Computed values

Calculations on rhombohedral ordered Ga1.5Al0.5O3 (space group R3) (+1.5% strain along [0001], no Poisson relaxation) with PBEsol yield a static dielectric constant of 14.

With PBE+D3(BJ), we obtain for orthorhombic AlGa4In2Sb7 (space group Imm2) (remark: doubtful: it includes the strain energy of another functional's geometry) a formation energy of -0.1 eV/atom.

Calculations on SnGe2C (space group P3m1) with vdW-DF yield a volume of 22 Å³/atom.

Calculations on hexagonal CdTe (space group P6_3/mmc) with PBE+D3(BJ) yield a volume of 28 Å³/atom. Experiment gives CdTe (F-43m) a volume of 34.01 Å³/atom (diffraction).